Simulation summary

compound, space group, case, experiment, functional, remark, volume [Å³ per atom]
NbV2, Fd-3m, -, -, optB88-vdW, -, 15.3
tetragonal C2CuNa, P4/mmm, -, -, SevenNet-l3i5 (machine-learned potential), -, 17.3
monoclinic In4N2PSb, Pm, -, -, r2SCAN, -, 21.7
orthorhombic ordered Al0.5Ga0.5P0.5As0.25Sb0.25, Pmm2, -, -, HISS, -, 22.7
Ba2Ca2As2O, I4/mmm, -, -, PBEsol, -, 26.2
tetragonal MgNaSb, P4/nmm, -, volume = 27.57 Å³/atom (diffraction), LDA, -, 25.7
cubic RhTeY, F-43m, -1.6% (111) biaxial strain, -, TM, -, 22.1
monoclinic HfS6SnZr, Cm, +2% (001) biaxial strain, -, HSE06+D3(BJ), -, 22.2
AgCuIn2Se4, I-4, -, -, HISS, -, 26.1
β-cristobalite-type germanium oxide, I-42d, -, GeO2 (P42/mnm): volume = 9.21 Å³/atom (diffraction), HSE06, -, 16.6
BeCdGe2P4, I-4, -, -, PBEsol, -, 19.6
rhombohedral magnesium germanium nitride (MgGeN2), R3m, +1% axial strain in the [0001] direction, -, r2SCAN, -, 12.0
orthorhombic lanthanum orthotantalate (LaTaO4), Cmc21, -1.5% (100) biaxial strain, unstrained LaTaO4 (Cmc21): volume = 13.72 Å³/atom (diffraction), PET-MAD-S 1.6 (machine-learned potential), -, 13.3
tetragonal MnTa2, I4/mmm, -, -, r2SCAN, -, 15.5
rhombohedral AlBGa4N6, R3, P = 4 GPa, -, mBEEF, "doubtful: the pseudopotential, basis or grid may have caused an error", 9.9
monoclinic ordered Cd0.25Zn0.5Hg0.25Se0.25Te0.75, Cm, -1% (001) biaxial strain, -, HSE06, -, 30.2
rhombohedral ordered Sn0.4Si0.4Ge0.2, R3m, -1.6% axial strain in the [0001] direction, -, optB88-vdW, -, 27.1
rhombohedral ordered ZnS0.5Se0.25Te0.25, R3m, -, -, PET-MAD-S 1.6 (machine-learned potential), -, 22.5
monoclinic Au4PbSb4Sn, C2/m, -, -, r2SCAN, -, 24.6
tetragonal IrMo6Pt, P4/mmm, -, -, PET-MAD-S 1.6 (machine-learned potential), -, 15.3
CaMg2Sb2, P-3m1, -, volume = 28.51 Å³/atom (diffraction), PBEsol, -, 27.9
cubic AgAlGaRu, F-43m, -, -, LDA, -, 14.1
orthorhombic Ga2Zr, Cmcm, -, Ga2Zr (Cmmm): volume = 17.69 Å³/atom (diffraction), PET-OMAD-S (machine-learned potential), -, 17.8
tetragonal AgGaMg2S4, I-42m, -, -, r2SCAN, -, 22.1
Ba2AuCu, Fm-3m, -, -, AM05, -, 29.7
orthorhombic ordered Ga0.4Al0.6N, Imm2, -, -, PET-OMat-S (machine-learned potential), -, 11.1
beta-strontium carbodiimide, R-3m, -, "volume = 17.12 Å³/atom (293 K, diffraction)", LDA, -, 16.3
tetragonal Hf2HgTi, P4/mmm, -, -, WC, -, 19.6
cubic AgBaCuSr, F-43m, -, -, WC, -, 27.6
triclinic Br3I, P-1, P = 2 GPa, -, SCAN+rVV10, -, 30.7
orthorhombic Rh5Ti, Cmmm, -, -, HSE06, -, 13.7
tetragonal AgCuHfTi, P4mm, -, -, LDA, -, 15.8